Formula, Space group, Case, Functional, Remark, Result, measured
tetragonal CaB2C2, "I4/mcm, No. 140", -, DFT (LDA), -, volume per atom 10 Å³ per atom, -
tetragonal Co3Al2Si(110) surface, "P4/mmm, No. 123", 7.9-Å-thick slab, HISS, doubtful: it includes the strain energy of another functional's geometry, E_surf 1.8 J m-2, -
monoclinic IrNi7GeSi7, "Pm, No. 6", "substitutional Au impurity at the Ni site (site 7 of 7), 1-in-14 replacement", DFT-PBEsol, -, density of electronic states g(E) within roughly 0.4 eV on either side of the Fermi level 0.281 states/eV per atom, -
monoclinic Ge3Sb2SeTe5, "Cm, No. 8", "neutral vacant Ge site (site 1 of 3), relative to the pure elements, supercell of 33 atoms", r2SCAN+rVV10, -, formation energy 0.2 eV, -
1T-niobium disulfide, -, -, r2SCAN+D3(BJ), -, a-axis length 3.369 angstrom; unit-cell edge length c 5.879 angstrom, "NbS2 (P-3m1): a = 3.42, c = 5.938 Å (film, 293 K, synchrotron powder XRD)"
NaBa2Sr2Ta3O12, Fmmm, -, hybrid DFT (HSE06), -, average distance between Sr and its 12 nearest neighbours 2.887 angstrom, -
V8Co, I4/mmm, "(110) surface, 18.5 Å film", r2SCAN+rVV10, -, E_surf 3.2 J m-2, -
Ga4Al2PAs5, P1, -, hybrid DFT (HSE06), -, computed largest eigenvalue gap in the neighborhood of the Fermi level 1.861 eV; computed energy gap between occupied and unoccupied states 1.861 eV, -
2H-copper aluminum oxide, "P63/mmc, No. 194", "substitutional Li impurity at the Cu site, 1-in-8 replacement", DD-r2SCANH, -, computed largest eigenvalue gap in the neighborhood of the Fermi level 3.958 eV; computed energy gap between occupied and unoccupied states 3.958 eV, -
monoclinic Ag4Ge2S4TeSe, "Cm, No. 8", -, PET-OMat-S (machine-learned potential), -, formation energy from the elements -0.2 eV atom⁻¹, -
orthorhombic BaCuSO, "Pmmm, No. 47", -, HSE12s, -, computed bandgap energy 0.0 eV, -
Ti5Rh4Pd, P4/mmm, "(110) surface, 8.2 Å film", DFT (r2SCAN), -, density of electronic states g(E) within roughly 0.2 eV on either side of the Fermi level 0.869 states/eV per atom, -
tetragonal MoFe4, "I4/m, No. 87", -, DFT (r2SCAN), doubtful, formation energy from the elements 0.1 eV atom⁻¹, -
orthorhombic In5Ga2P5As2, "Imm2, No. 44", "neutral vacant In site (site 4 of 5), supercell size: 28 atoms", DFT-PBEsol, -, computed largest eigenvalue gap in the neighborhood of the Fermi level 0.279 eV; computed energy gap between occupied and unoccupied states 0.000 eV, -
monoclinic CaLu2Po4, "P2/m, No. 10", "neutral vacant Lu site (site 2 of 2), relative to the pure elements, supercell of 28 atoms", AM05, doubtful: it includes the strain energy of another functional's geometry, formation energy 3.7 eV, -
tetragonal CoPt8(100) surface, "I4/mmm, No. 139", 8.2-Å-thick slab, PBEsol+DMFT, -, maximum PM-phase persistent d-shell moment 1.714 μ_B; max. d-shell μ_inst 1.963 μ_B; effective mass enhancement 1.868, -
tetragonal AgCu9(110) surface, "P4/mmm, No. 123", 7.3-Å-thick slab, hybrid DFT (HSE06), -, density of electronic states g(E) within roughly 0.2 eV on either side of the Fermi level 0.269 states/eV per atom, -
monoclinic Sn4Si2Ge5N, "Cm, No. 8", near pair, DFT (r2SCAN), "doubtful: the cells may differ in a second way, such as a distortion that only some of them made, so their differences needn't come from the stated change", pair interaction energy E_int (negative values indicate attraction) -1.406 eV, -
omega-titanium, -, "Sn on a lattice site (14-fold site), 1-in-36 replacement", MACE-MPA-0 (machine-learned potential), -, substitution energy -0.9 eV, -
tetragonal Cs2MoCl4I2, "I4/mmm, No. 139", "neutral vacant Cs site, supercell size: 36 atoms", r2SCAN+rVV10, -, net spin magnetic moment per cell 7 μ_B; maximum local spin moment 1.348 μ_B, -
orthorhombic GaAlAsSb(010) surface, "Pmc21, No. 26", 14.4-Å-thick slab, BEEF-vdW, -, ionization potential (IP) 4.8 eV, -
hexagonal ScHfN2, "P63/mmc, No. 194", "neutral vacant N site, supercell size: 32 atoms", r2SCAN+SOC, -, density of electronic states g(E) within roughly 0.4 eV on either side of the Fermi level 0.283 states/eV per atom, -
orthorhombic ordered In0.125Ga0.875P, "Amm2, No. 38", "substitutional N impurity at the P site (site 3 of 4), 1-in-16 replacement", DFT-PBEsol, -, substitution energy 1.1 eV, -
CaPd2InGa, -, "(100) film, about 9 Å thick (on the ordered crystal's own axes)", rev-vdW-DF2, -, density of electronic states g(E) within roughly 0.2 eV on either side of the Fermi level 0.501 states/eV per atom, -